Relaxed structures from a DFT study of interstitial Pt in SiC (F-43m)

They can include metastable forms, forms that only their symmetry keeps from distorting, and reference structures, such as a clean host or a free molecule. Many lattices were held, and may come from another functional.

A supercell with the defect (32 C, 1 Pt and 32 Si atoms, charge +2), relaxed in r2SCAN:
65
Lattice="0 8.7081 0 -8.7081 0 0 0 0 8.7081" pbc="T T T"
Si -0.07 0.014 0.022
Si -2.152 2.195 -0.001
Si -4.33 4.359 0.01
Si -0.045 4.37 0.005
Si -6.545 6.385 0.016
Si -2.126 6.487 0.005
Si -6.626 2.441 0.097
Si -4.004 8.499 0.196
C -7.658 1.133 1.129
C -3.199 1.109 1.132
C -1.096 3.276 1.097
C -7.646 5.414 1.117
C -3.245 5.442 1.091
C -1.093 7.612 1.107
C -5.422 3.335 1.159
C -5.45 7.546 1.171
Si -6.551 0.014 2.249
Si -2.139 0 2.223
Si -4.352 2.186 2.192
Si -0.027 2.21 2.206
Si -6.534 4.37 2.224
Si -2.174 4.352 2.188
Si -4.316 6.488 2.21
Si -0.011 6.523 2.19
C -5.436 1.094 3.27
C -1.095 1.104 3.274
C -7.626 3.276 3.275
C -3.261 3.266 3.269
C -5.432 5.439 3.26
C -1.094 5.441 3.273
C -7.637 7.612 3.272
C -3.255 7.621 3.268
Si -4.341 0.004 4.337
Si -0.044 0 4.318
Si -6.528 2.195 4.331
Si -4.341 4.372 4.334
Si -6.534 6.487 4.305
Si -2.173 2.185 4.352
Si -0.009 4.352 4.353
Si -2.177 6.526 4.357
C -7.661 1.109 5.379
C -3.261 1.084 5.44
C -5.451 3.304 5.392
C -1.09 3.266 5.44
C -7.62 5.442 5.424
C -3.264 5.444 5.443
C -5.422 7.561 5.356
C -1.089 7.621 5.434
Si -6.726 8.499 6.183
Si -4.244 2.319 6.423
Si -2.158 0.004 6.52
Si -0.013 2.186 6.531
Si -6.539 4.359 6.509
Si -2.155 4.372 6.52
Si -4.352 6.52 6.531
Si -0.031 6.488 6.495
C -1.091 1.094 7.615
C -5.434 1.751 7.612
C -7.688 3.335 7.601
C -3.213 3.304 7.63
C -5.433 5.415 7.612
C -1.081 5.439 7.611
C -7.7 7.546 7.629
C -3.177 7.561 7.601
Pt -6.065 0.118 8.244

A supercell with the defect (108 C, 1 Pt and 108 Si atoms, charge +2), relaxed in r2SCAN:
217
Lattice="0 13.0622 0 -13.0622 0 0 0 0 13.0622" pbc="T T T"
Si -0.084 0.015 0.021
Si -2.189 2.192 0.004
Si -8.693 4.384 0.01
Si -4.347 4.365 0.001
Si -0.055 4.406 0.007
Si -10.889 6.53 0.002
Si -6.517 6.535 0.002
Si -2.192 6.539 0.001
Si -8.692 8.682 0.002
Si -4.338 8.692 0.001
Si -10.9 10.733 0.014
Si -6.458 10.82 0.005
Si -2.186 10.876 -0.001
Si -4.343 13.06 0.001
Si -10.987 2.455 0.1
Si -8.35 12.844 0.204
C -12.016 1.135 1.129
C -7.545 1.108 1.138
C -3.265 1.091 1.091
C -5.43 3.275 1.094
C -1.106 3.283 1.095
C -3.269 5.449 1.092
C -11.983 5.452 1.097
C -7.607 5.456 1.095
C -9.795 7.615 1.091
C -5.433 7.618 1.091
C -1.099 7.614 1.093
C -12 9.76 1.113
C -7.601 9.777 1.088
C -3.263 9.79 1.09
C -5.426 11.964 1.095
C -1.106 11.966 1.104
C -9.779 3.347 1.167
C -9.802 11.898 1.174
Si -2.19 0.004 2.192
Si -8.706 2.19 2.2
Si -4.345 2.186 2.184
Si -0.04 2.214 2.215
Si -10.894 4.406 2.231
Si -6.523 4.361 2.182
Si -2.19 4.368 2.187
Si -8.7 6.536 2.187
Si -4.352 6.531 2.183
Si -0.011 6.536 2.186
Si -10.885 8.683 2.196
Si -6.513 8.692 2.187
Si -2.18 8.704 2.183
Si -8.671 10.822 2.223
Si -4.34 10.875 2.187
Si -0.014 10.879 2.19
Si -6.468 13.055 2.23
Si -10.907 0.015 2.259
C -9.791 1.096 3.279
C -5.417 1.095 3.289
C -1.104 1.094 3.279
C -11.981 3.283 3.282
C -7.612 3.269 3.271
C -3.267 3.272 3.272
C -5.44 5.444 3.269
C -1.095 5.448 3.271
C -9.791 5.469 3.29
C -11.979 7.614 3.275
C -7.612 7.619 3.271
C -3.267 7.619 3.269
C -9.796 9.777 3.279
C -5.436 9.793 3.268
C -1.094 9.793 3.27
C -11.99 11.966 3.281
C -7.608 11.967 3.271
C -3.266 11.971 3.273
Si -0.016 0.004 4.365
Si -10.891 2.192 4.365
Si -6.523 2.183 4.362
Si -2.188 2.185 4.364
Si -8.703 4.363 4.36
Si -4.354 4.359 4.358
Si -0.011 4.368 4.365
Si -10.887 6.539 4.368
Si -6.525 6.53 4.358
Si -2.182 6.533 4.358
Si -8.7 8.696 4.365
Si -4.351 8.704 4.358
Si -0.007 8.704 4.356
Si -10.886 10.876 4.362
Si -6.517 10.875 4.364
Si -2.182 10.88 4.357
Si -8.699 13.059 4.363
Si -4.343 13.06 4.368
C -11.978 1.091 5.441
C -7.614 1.088 5.441
C -3.27 1.092 5.446
C -9.795 3.272 5.443
C -5.44 3.269 5.445
C -1.096 3.272 5.443
C -11.978 5.449 5.444
C -7.614 5.445 5.444
C -3.268 5.445 5.443
C -9.794 7.617 5.44
C -5.441 7.619 5.443
C -1.093 7.619 5.442
C -11.977 9.79 5.438
C -7.613 9.792 5.442
C -3.268 9.794 5.443
C -9.795 11.97 5.439
C -5.438 11.972 5.444
C -1.098 11.971 5.442
Si -6.523 -0.001 6.526
Si -8.703 2.183 6.522
Si -4.354 2.181 6.529
Si -0.009 2.186 6.52
Si -10.888 4.365 6.522
Si -6.524 4.359 6.527
Si -2.182 4.359 6.53
Si -8.703 6.537 6.522
Si -4.354 6.532 6.529
Si -0.007 6.531 6.528
Si -10.888 8.692 6.513
Si -6.525 8.705 6.53
Si -2.182 8.704 6.527
Si -8.701 10.878 6.522
Si -4.354 10.88 6.53
Si -0.012 10.875 6.516
Si -10.887 13.06 6.519
Si -2.192 13.06 6.519
C -9.797 1.09 7.607
C -5.439 1.088 7.614
C -1.113 1.095 7.593
C -11.981 3.275 7.606
C -7.616 3.268 7.613
C -3.269 3.269 7.616
C -5.441 5.443 7.616
C -1.094 5.444 7.616
C -9.798 5.458 7.6
C -11.977 7.618 7.608
C -7.614 7.617 7.615
C -3.268 7.619 7.616
C -9.788 9.765 7.586
C -5.442 9.795 7.618
C -1.093 9.793 7.612
C -11.982 11.964 7.602
C -7.612 11.971 7.611
C -3.268 11.972 7.614
Si -10.892 10.82 8.634
Si -0.054 13.055 8.643
Si -8.698 0.004 8.673
Si -4.35 -0.001 8.699
Si -10.883 2.195 8.666
Si -6.515 2.182 8.69
Si -2.186 2.183 8.698
Si -8.7 4.388 8.669
Si -4.351 4.359 8.7
Si -0.006 4.361 8.699
Si -10.888 6.535 8.693
Si -6.524 6.534 8.699
Si -2.182 6.53 8.7
Si -8.702 8.697 8.698
Si -4.355 8.705 8.701
Si -0.012 8.692 8.689
Si -6.527 10.882 8.702
Si -2.188 10.875 8.692
C -12.025 1.108 9.721
C -9.81 3.313 9.74
C -9.781 11.904 9.698
C -7.616 1.085 9.792
C -3.266 1.088 9.79
C -5.437 3.268 9.791
C -1.096 3.269 9.788
C -7.613 5.446 9.789
C -3.268 5.445 9.79
C -11.982 5.456 9.783
C -9.794 7.612 9.787
C -5.439 7.617 9.79
C -1.095 7.619 9.788
C -11.975 9.777 9.777
C -7.617 9.791 9.793
C -3.266 9.792 9.789
C -5.435 11.971 9.787
C -1.096 11.967 9.784
Si -11.09 12.844 10.525
Si -8.598 2.331 10.773
Si -0.047 10.822 10.846
Si -6.497 0.004 10.874
Si -4.346 2.183 10.878
Si -0.025 2.19 10.882
Si -10.897 4.384 10.868
Si -6.493 4.388 10.876
Si -2.185 4.363 10.878
Si -8.703 6.528 10.878
Si -4.347 6.537 10.879
Si -0.011 6.536 10.876
Si -10.889 8.682 10.867
Si -6.522 8.697 10.877
Si -2.19 8.696 10.875
Si -8.704 10.866 10.88
Si -4.346 10.878 10.876
Si -2.188 13.059 10.875
C -5.431 1.09 11.972
C -1.104 1.096 11.966
C -9.792 1.76 11.967
C -12.053 3.347 11.955
C -7.565 3.313 11.985
C -3.267 3.272 11.971
C -9.797 5.441 11.972
C -5.425 5.458 11.974
C -1.115 5.469 11.967
C -11.978 7.615 11.971
C -7.611 7.612 11.969
C -3.265 7.617 11.97
C -9.788 9.767 11.964
C -5.41 9.765 11.964
C -1.104 9.777 11.971
C -12.061 11.898 11.978
C -7.522 11.904 11.957
C -3.264 11.97 11.971
Pt -10.413 0.117 12.589
Si -6.49 2.195 13.059
Si -0.02 8.683 13.061

A supercell with the defect (32 C, 1 Pt and 32 Si atoms, charge +2), relaxed in HSE06 with r2SCAN's correction to the forces for the k-mesh:
65
Lattice="0 8.6873 0 -8.6873 0 0 0 0 8.6873" pbc="T T T"
Si -0.069 0.013 0.014
Si -4.32 4.348 0.003
Si -6.53 6.366 0.01
Si -6.613 2.439 0.093
Si -3.995 8.478 0.193
C -7.639 1.127 1.119
C -3.194 1.106 1.126
C -1.094 3.267 1.09
C -7.63 5.398 1.11
C -3.239 5.427 1.082
C -1.093 7.593 1.1
C -5.41 3.326 1.151
C -5.439 7.527 1.158
Si -6.534 0.013 2.237
Si -2.134 0.001 2.212
Si -4.341 2.181 2.18
Si -0.026 2.205 2.193
Si -2.169 4.342 2.176
Si -6.519 4.36 2.213
Si -4.305 6.473 2.197
Si -0.012 6.508 2.179
C -5.42 5.426 3.247
C -5.424 1.09 3.257
C -1.093 1.101 3.261
C -7.61 3.266 3.262
C -3.255 3.257 3.257
C -1.093 5.426 3.261
C -7.62 7.593 3.26
C -3.249 7.601 3.254
Si -4.33 0.004 4.319
Si -0.045 0.001 4.301
Si -6.513 2.189 4.314
Si -2.168 2.18 4.335
Si -0.009 4.342 4.336
Si -4.331 4.362 4.318
Si -6.518 6.471 4.288
Si -2.173 6.511 4.34
C -5.411 7.542 5.34
C -7.646 1.106 5.361
C -3.255 1.08 5.422
C -5.439 3.293 5.375
C -1.09 3.257 5.422
C -7.602 5.427 5.406
C -3.259 5.43 5.426
C -1.087 7.601 5.416
Si -6.713 8.478 6.162
Si -4.232 2.314 6.4
Si -2.152 0.004 6.498
Si -0.013 2.181 6.509
Si -6.523 4.348 6.487
Si -2.15 4.362 6.499
Si -4.343 6.506 6.51
Si -0.03 6.473 6.472
C -1.09 1.09 7.591
C -5.424 1.734 7.591
C -7.671 3.326 7.578
C -3.207 3.293 7.607
C -5.422 5.399 7.589
C -1.08 5.426 7.587
C -7.678 7.527 7.606
C -3.173 7.542 7.578
Pt -6.057 0.113 8.225
Si -2.146 2.189 8.68
Si -0.046 4.36 8.686
Si -2.121 6.472 8.685

A supercell with the defect (32 C, 1 Pt and 32 Si atoms, charge +2), relaxed in PBEsol with r2SCAN's correction to the forces for the k-mesh:
65
Lattice="0 8.7165 0 -8.7165 0 0 0 0 8.7165" pbc="T T T"
Si -0.071 0.015 0.015
Si -4.334 4.36 0.001
Si -0.047 4.375 -0.001
Si -6.551 6.386 0.009
Si -6.635 2.447 0.092
Si -4.008 8.506 0.191
C -7.668 1.134 1.125
C -3.205 1.113 1.129
C -1.099 3.278 1.093
C -7.658 5.416 1.116
C -3.249 5.445 1.084
C -1.097 7.618 1.104
C -5.427 3.338 1.156
C -5.46 7.551 1.166
Si -6.557 0.014 2.245
Si -2.141 0.001 2.218
Si -4.356 2.189 2.187
Si -0.027 2.215 2.201
Si -6.541 4.375 2.221
Si -2.177 4.357 2.183
Si -4.318 6.494 2.203
Si -0.012 6.53 2.187
C -5.442 1.094 3.268
C -1.097 1.106 3.271
C -7.635 3.278 3.274
C -3.266 3.268 3.268
C -5.437 5.444 3.258
C -1.097 5.445 3.272
C -7.646 7.618 3.272
C -3.259 7.627 3.264
Si -4.343 0.005 4.333
Si -0.043 0.001 4.316
Si -6.534 2.197 4.329
Si -2.175 2.188 4.349
Si -4.344 4.377 4.332
Si -6.539 6.494 4.303
Si -0.009 4.357 4.351
Si -2.18 6.532 4.354
C -7.671 1.113 5.38
C -3.263 1.082 5.437
C -5.457 3.304 5.393
C -1.093 3.268 5.44
C -7.626 5.445 5.424
C -3.27 5.449 5.444
C -5.424 7.567 5.357
C -1.089 7.627 5.434
Si -6.733 8.506 6.183
Si -4.248 2.313 6.422
Si -2.158 0.005 6.518
Si -0.012 2.189 6.531
Si -6.543 4.36 6.509
Si -2.158 4.377 6.518
Si -4.358 6.529 6.532
Si -0.028 6.494 6.493
C -1.094 1.095 7.616
C -5.443 1.736 7.617
C -7.698 3.339 7.601
C -3.219 3.303 7.632
C -5.439 5.417 7.613
C -1.084 5.444 7.611
C -7.708 7.551 7.634
C -3.182 7.567 7.599
Pt -6.094 0.11 8.268
Si -2.155 2.197 8.708
Si -2.129 6.494 8.714
